Simulation summary

Q: What does DFT-r2SCAN give for ScZn3N3 (#194)?
A: The mass per unit volume is 5.90 g/cm^3 and the cohesive energy E_c is 3.91 eV atom⁻¹.

Q: What does r2SCAN+rVV10 give for Ag3PtSbTe4 (P21/c)?
A: The mean atomic volume is 25 Å^3/atom.

Task: estimate the r2SCAN+rVV10 result for PtTaTe3 (#11).
Answer: calculated band gap 0.0 eV

Task: estimate the r2SCAN+rVV10 result for C16TeS2 (#2).
Answer: ΔH_f 0.0 eV atom⁻¹

Q: What does r2SCAN+U give for CuMnBO3 (P1)?
A: The elastic shear modulus is 12 GPa and the Young modulus is 34 GPa.

Task: estimate the r2SCAN+rVV10 result for GaSi2Sb (#31).
Answer: mass per unit volume 4.25 g/cm^3, decomposition energy ΔE_d (compound minus competing phases) 45 meV per atom, cohesive energy E_c 3.92 eV atom⁻¹ and electronic density of states at the Fermi level N(E_F) 0.02 per eV per atom

Task: estimate the r2SCAN+U with spin-orbit coupling result for OsCrSr2O6 (#11).
Answer: spin canting angle 0.10 ° and weak ferromagnetic moment per magnetic atom 0.005 μ_B

Task: estimate the DFT-r2SCAN result for the (001) surface of CdFeO3 (Pnma).
Answer: workfunction 6.0 eV

Task: estimate the r2SCAN+rVV10 result for SnHgSe (#67).
Answer: elastic shear modulus 11 GPa and Young modulus 30 GPa

Task: estimate the r2SCAN+rVV10 result for Sn5Te4 (#166).
Answer: mean atomic volume 35 Å^3/atom

Task: estimate the r2SCAN+U result for VNb2O6 (#136).
Answer: total magnetic moment per atom 0.0 μB per atom

Task: estimate the r2SCAN+rVV10 result for Cu2Bi2O5 (#60).
Answer: mean atomic volume 13 Å^3/atom

Q: What does r2SCAN+rVV10 give for RuCr2S5 (#194) (remark: the magnetic order is undecided)?
A: The total magnetic moment per atom is 0.0 μB per atom.

Q: What does r2SCAN+rVV10 give for AlGeBi (R-3m)?
A: The mass per unit volume is 6.23 g/cm^3, the decomposition energy ΔE_d (compound minus competing phases) is 191 meV per atom, the cohesive energy E_c is 3.26 eV atom⁻¹ and the electronic density of states at the Fermi level N(E_F) is 0.50 per eV per atom.

Task: estimate the DFT-r2SCAN result for Ba3HfSe5 (P63/mcm).
Answer: calculated band gap 0.0 eV

Q: What does r2SCAN with spin-orbit coupling, self-consistent give for Co3MnMgGe (#186)?
A: The magnetic anisotropy constant K (r²SCAN, self-consistent) is 1.35 MJ/m³ and the self-consistent r2SCAN magnetic anisotropy energy per magnetic atom is 0.165 meV.

Q: What does G0W0 with spin-orbit coupling give for TeSe (P1)?
A: The calculated band gap is 0.8 eV.
In experiments on Se0.5Te0.5 (alloy, P3121), the optical gap is 0.75 eV (approximate, nominal composition, optical absorption).

Task: estimate the r2SCAN+rVV10 result for BiAuO5S (#2).
Answer: mass per unit volume 6.82 g/cm^3, decomposition energy ΔE_d (compound minus competing phases) 151 meV per atom and cohesive energy E_c 4.08 eV atom⁻¹

Task: estimate the DFT-r2SCAN result for WFe2O6 (#160).
Answer: mean atomic volume 14 Å^3/atom
In experiments on WFe2O6 (Pbcn), the volume is 10.59 Å³/atom (diffraction).

Q: What does DFT-r2SCAN give for Al3SrGe2 (#12)?
A: The ΔH_f is -0.4 eV atom⁻¹.

Task: estimate the r2SCAN+DMFT at 600 K with a fixed double counting result for Mn3Zr2Si (#194) (double counting: fixed, bands: r2scan, kelvin: 600).
Answer: relative DMFT spectral weight of the magnetic ions at the poorer gap edge (taken as 0 for no gap or a gap set by a wide band) 0.00 %

Q: What does r2SCAN+U+rVV10 give for SnNi2O5 (#13)?
A: The maximum local moment m_max is 1.56 μ_B, the saturation magnetisation μ_0M_s is 0.28 T and the E(lowest non-FM order) − E(FM) is 19.7 meV per magnetic atom.

Task: estimate the DFT-HSE06 result for InAg2I5 (#5).
Answer: calculated minimum direct band gap 2.33 eV

Q: What does DFT-r2SCAN give for Sc3MgGeN5 (#1)?
A: The mass per unit volume is 4.36 g/cm^3, the decomposition energy ΔE_d (compound minus competing phases) is 61 meV per atom, the cohesive energy E_c is 5.70 eV atom⁻¹ and the electronic density of states at the Fermi level N(E_F) is 0.04 per eV per atom.